Computed values

formula, space group, theory, theoretical band gap [eV], experiment
orthorhombic LuCoO3, "Pnma, #62", r2SCAN+U+rVV10, 0.06, -
orthorhombic CsPb2I5, "Cmmm, #65", r2SCAN+rVV10, 1.89, -
NaHF2, R-3m, r2SCAN+rVV10, 7.77, -
tetragonal CsLi2I3, "P-4m2, #115", HSE06, 5.05, -
LiRhSiO4, P4122, r2SCAN, 2.30, -
monoclinic RbAuCl4, "C2/c, #15", HSE06, 3.18, "optical gap 2.37 eV (layered ABX4 type, monoclinic, powder absorption spectroscopy)"
NaBe2(BO3)F2, C2, HSE06, 8.15, -
orthorhombic Mg2TeS, "Pna21, #33", PBE, 2.63, -